Simulation summary

C11H11N3O2S [P-1, no. 2] / r²SCAN+rVV10 / cell volume per atom: 9.6 Å^3/atom
Cs2 Na12 Te7 [P-6, no. 174] / r²SCAN+rVV10 / cell volume per atom: 31.8 Å^3/atom
Ca1 In5 Pt1 [P4/mmm, no. 123] / DFT (r2SCAN) / cell volume per atom: 23.7 Å^3/atom
Au1 Sc1 Si1 [P-62m, no. 189] / DFT (r2SCAN) / cell volume per atom: 17.4 Å^3/atom [measured: Au1 Sc1 Si1 (P-6m2): volume = 17.42 Å³/atom (diffraction)]